Calculated properties

LiNbO3 (space group C2/m)
functional: LAK
remark: doubtful
m_e*: 1.36 m_e

rhombohedral bismuth, +1.5% uniaxial deformation along [1-100]
functional: PBEsol
remark: doubtful
D(E) averaged from about 0.2 eV below to about 0.2 eV above E_F: 0.071 states/eV per atom

Na6MnTe4 (space group P63mc), ferromagnetic (0001) sheets with alternating magnetization
functional: PBEsol
computed E_g^dir: 1.576 eV

Cd5ZnP2BiAs (space group Amm2), biaxial ε_∥ = +1.5%, (001) plane
functional: PBEsol
cell length a: 6.812 Å
unit-cell edge length b: 8.726 Å
unit-cell edge length c: 8.413 Å
ρ: 6.464 g/cm^3
mean nearest-neighbour distance: 2.518 Å
minimum distance from Cd to its nearest neighbors: 2.543 Å

SiGe (space group Ama2)
functional: GFN1-xTB (tight binding)
computed E_gap: 0.18 eV
lab value: Si0.5Ge0.5 (alloy, amorphous): optical gap 1.45 eV (film, hydrogenated a-Si,Ge:H, about 50 at.% Ge, glow discharge, Tauc plot)

SnGe (space group P63mc), -1.2% uniaxial deformation along [0001]
functional: PBE
computed E_gap: 0.00 eV

As3N5 (space group Imm2), biaxial ε_∥ = -1.2%, (100) plane
functional: r²SCAN+rVV10
m_e*: 0.25 m_e

Cd3ZnSeTe3 (space group R3m)
functional: PBE
cell length a: 4.526 Å
unit-cell edge length c: 44.46 Å
ρ: 5.459 g/cm^3
mean nearest-neighbour distance: 2.718 Å

Mg2PI (space group P3m1)
functional: LDA
m_e*: 0.19 m_e

LaGaO3 (space group Pm-3m)
functional: MACE-MPA-0+D3(BJ) (machine-learned potential)
volume: 11.8 Å³/atom
lab value: LaGaO3 (Pnma): volume 11.78 Å³/atom (diffraction)

Mn7FeNi8 (space group Fmmm), +0.5% uniaxial deformation along [100]
functional: PBE
net magnetization: 2.15 μB per atom

RuIr3Ni2Si3 (space group P3m1)
functional: r2SCAN
D(E) averaged from about 0.2 eV below to about 0.2 eV above E_F: 0.647 states/eV per atom

VCo3 (space group I4/mmm)
functional: PBEsol
ρ: 8.944 g/cm^3
mean nearest-neighbour distance: 2.456 Å
cell length a: 3.473 Å
unit-cell edge length c: 7.010 Å
average distance from the Co site to its 12 nearest neighbors: 2.463 Å

MgZn2O3 (space group P3m1), biaxial ε_∥ = +1.5%, (0001) plane
functional: PBE
cell length a: 3.343 Å
unit-cell edge length c: 15.50 Å
ρ: 4.494 g/cm^3
mean nearest-neighbour distance: 2.009 Å
minimum distance from Zn to its nearest neighbors: 2.014 Å
first-shell Zn bond distance (max.): 2.030 Å

Mg6ZnO7 (space group C2/m)
functional: SevenNet-l3i5 (machine-learned potential)
lowest Γ-point phonon frequency excluding acoustic modes (imaginary reported as negative): 128.6 cm^-1

indium fluoride (space group Pm-3m)
functional: PBE
volume: 18.4 Å³/atom
lab value: InF3 (R-3c): volume 15.19 Å³/atom (diffraction)

GaAl6As7 (space group R3m)
functional: PBEsol
hole effective mass (harmonic mean over directions): 0.199 m_e

1T-tin diselenide, under uniaxial strain of -2.25% in the [0001] direction, other dimensions fixed
functional: PBE+D3(BJ)
mean nearest-neighbour distance: 2.728 Å
minimum distance from Se to its nearest neighbors: 2.728 Å
first-shell Se bond distance (max.): 2.728 Å

Eu3In4Si6 (space group P-3m1)
functional: PBE+U
cell length a: 4.387 Å
unit-cell edge length c: 19.46 Å

ScInN2 (space group P4/mmm)
functional: PBEsol
K_0: 194 GPa

zirconium disulfide (space group P-3m1), -2.25% equibiaxial strain in (0001), other strain components zero
functional: PBE+D3(BJ)
strain-induced change in total energy: 12.14 meV/atom
direction-averaged in-plane stress σ_ip (positive for tension): -4.039 GPa

MnIrGa2 (space group P4/mmm)
functional: MS2
net magnetization: 0.61 μB per atom

RuPdZn2 (space group Pmm2), biaxial ε_∥ = +1%, (010) plane
functional: LDA
volume: 13.5 Å³/atom

HfTiN2 (space group P-6m2), applied [11-20]–[1-100] shear of +0.75%
functional: r2SCAN
D(E) averaged from about 0.2 eV below to about 0.2 eV above E_F: 0.277 states/eV per atom
strain-induced change in total energy: 0.350 meV/atom
shear stress: 1.442 GPa

NbTi2W3N6 (space group P3m1), pressure: 5 GPa
functional: r2SCAN
cell length a: 2.856 Å
unit-cell edge length c: 16.88 Å
ρ: 11.47 g/cm^3
mean nearest-neighbour distance: 2.155 Å
minimum distance from Ti to its nearest neighbors: 2.117 Å
first-shell Ti bond distance (max.): 2.120 Å

In2AlP2Sb (space group Imm2), keeping the In2AlAs2Sb lattice
functional: PBE
remark: doubtful: so small a gap may close between the k-points
computed E_gap: 0.04 eV

Zn2SSe (space group R3m), +0.75% uniaxial strain along [1-100]
functional: Stillinger-Weber (force field)
volume: 21.5 Å³/atom

Sb4Bi3Br3 (space group C2/m)
functional: PET-OMat-S (machine-learned potential)
remark: without LO-TO splitting
maximum zone-center phonon frequency (no LO-TO splitting): 155 cm^-1

SnSiGe2O8 (space group P-1), +1% biaxial strain in the (001) plane
functional: HSE06@PBE
computed E_gap: 3.62 eV

ThCr2Si2-type LaCo2P2, nonmagnetic calculation
functional: PBEsol
ρ: 6.846 g/cm^3
mean nearest-neighbour distance: 2.373 Å

SrMn2As2 (space group P-3m1), +1.6% biaxial strain in the (0001) plane, other dimensions held
functional: PBE
mean nearest-neighbour distance: 2.597 Å
minimum distance from Sr to its nearest neighbors: 3.190 Å
first-shell Sr bond distance (max.): 3.190 Å

Pb2HfTiO6 (space group I4mm), biaxial ε_∥ = +1%, (100) plane
functional: GLLB-SC
computed E_g^dir: 4.312 eV